Computed values

GFN1-xTB (tight binding) predicts that Sn2Si3 (Imm2, #44) has a volume per atom of 26.0 Å^3/atom.

PBEsol predicts that Sc2GaN3 (P3m1, #156) has a volume per atom of 12.4 Å^3/atom.

LDA predicts that RbCdI3 (P63mc) has a volume per atom of 38.9 Å^3/atom.

SevenNet-l3i5 (machine-learned potential) gives Ta2Se5 (Cmmm, #65) (at 2 GPa) a volume per atom of 26.9 Å^3/atom.

PBEsol predicts that Al3AuLa (I4mm, #107) has a volume per atom of 20.4 Å^3/atom.

PBE predicts that Cu2Al2SbPCl2 (C2) (+0.8% biaxial strain in the (100) plane) has a volume per atom of 26.1 Å^3/atom.

SevenNet-l3i5 (machine-learned potential) predicts that SnBi2PbO6 (R3, #146) has a volume per atom of 16.4 Å^3/atom.

MACE-MPA-0 (machine-learned potential) gives TiWNb2O8 (Pm, #6) a volume per atom of 12.0 Å^3/atom.

PBE predicts that Pb2CaMoO6 (Fm-3m) has a volume per atom of 14.5 Å^3/atom.

r2SCAN gives Sn2SiGeSe8 (Pmmm) a volume per atom of 25.4 Å^3/atom.

PET-MAD-S 1.6 (machine-learned potential) predicts that Sb3Ga2P4As (R3m) has a volume per atom of 28.6 Å^3/atom.

PBEsol gives α-Si3N4 (P31c) (+1% biaxial strain in the (0001) plane) a volume per atom of 10.7 Å^3/atom. In the lab, unstrained Si3N4 (P31c) shows a volume of 10.49 Å³/atom (diffraction).

PBEsol predicts that Co3Mn (Pm-3m, #221) (remark: doubtful) has a volume per atom of 9.9 Å^3/atom.

EAM (force field) predicts that Cu2NiCo2 (R3m, #160) (-0.5% biaxial strain in the (0001) plane) has a volume per atom of 11.3 Å^3/atom.

PBE predicts that MoCr2Sn6 (C222) has a volume per atom of 20.7 Å^3/atom.

PET-MAD-S 1.6+D3(BJ) (machine-learned potential) gives ZnCdF4 (Cmmm, #65) (at 3 GPa) a volume per atom of 12.9 Å^3/atom.